First-principles data

| Compound | Symmetry | Case | Theory | Result | measured |
|---|---|---|---|---|---|
| C1 Hf1 Si1 Ti1 | #160 | +3% biaxial strain in the (0001) plane | SCAN | density of states within about 0.2 eV of the Fermi level 0.430 states/eV per atom; mean Fermi velocity 4.810 10⁵ m/s | - |
| CsCrP2Se7 | C2 | -0.5% uniaxial strain along [100] | MACE-MPA-0 (machine-learned potential) | energy relative to the unstrained cell 0.089 meV/atom; uniaxial stress, positive in tension -0.171 GPa | - |
| Ca1 Cl1 F1 | #129 | +0.75% biaxial strain in the (001) plane | LDA | volume 15.9 Å³/atom | unstrained Ca1 Cl1 F1 (P4/nmm): volume 17.23 Å³/atom (diffraction) |
| Ni7 Ru1 Si4 | #164 | - | PET-OMat-S (machine-learned potential) | shear modulus (Hill average) 64.32 GPa; Young's modulus (Hill average) 175.2 GPa; elastic constant C11 340.4 GPa; elastic constant C12 216.4 GPa; elastic constant C13 124.2 GPa; elastic constant C33 314.4 GPa | - |